DFT results

r2SCAN meta-GGA run on cuprite copper(I) oxide, (111) face, 7.2-Å-thick slab finished: ionization energy = 4.88 eV; vs observed: ionisation energy 5.54 eV (cuprite, simple cubic, (111) face, 300 K, photoemission with 6 eV laser light)
DFT (PBEsol) run on L21 AuAgZn₂, neutral V_{Zn}, simulation box of 32 atoms finished: density of states within about 0.4 eV of the Fermi level = 0.258 states/eV per atom
AM05 run on Sc2GaN3 (Cmc21) finished: volume = 12.5 Å³/atom
WC run on NaLiMn₂S₄ (No. 25) (remark: not the ground state; doubtful) finished: density of states within about 0.4 eV of the Fermi level = 0.401 states/eV per atom, spin polarisation near the Fermi level = 45.37 %
r2SCAN meta-GGA run on GeSi₂C₂Sn (No. 156), neutral V_{Si} (next to 4 Ge), simulation box of 36 atoms finished: density of states within about 0.4 eV of the Fermi level = 0.103 states/eV per atom
GFN1-xTB (tight binding) run on NbMoS₂Se₂ (No. 187), Sb_{Mo}, site fraction 1/4 (remark: doubtful: it relaxed to a cell whose proportions differ from the given one's by over 8%) finished: density of states within about 0.4 eV of the Fermi level = 0.761 states/eV per atom
DFT (PBE) run on hafnium monosilicide (No. 194) finished: formation energy = -0.44 eV/atom; vs observed: HfSi (Pnma): formation enthalpy -34 kcal/mol (298 K, listed as formation energy)
r2SCAN+D3(BJ) run on antimony(III) telluride (No. 62), 2D sheet, 1 layer thick finished: electron affinity = 3.97 eV
DFT-LDA run on Mg₃Bi (No. 221), Cd_{Bi}, 25% Cd doping finished: density of states within about 0.4 eV of the Fermi level = 0.416 states/eV per atom
r2SCAN meta-GGA run on Pt2Mo-type VNi₂, (001) face, 15.0-Å-thick slab (remark: doubtful: it includes the strain energy of another functional's geometry) finished: surface energy = 2.98 J/m2
optB88-vdW run on 3R-MoTe2 (R3m), Fe substituting for Mo, 8.33% Fe finished: net spin moment of the cell = 2 μB, largest spin moment on one atom = 1.533 μB
rSCAN run on HfWO₅ (No. 6) (remark: doubtful: it includes the strain energy of another functional's geometry) finished: formation energy = -2.84 eV/atom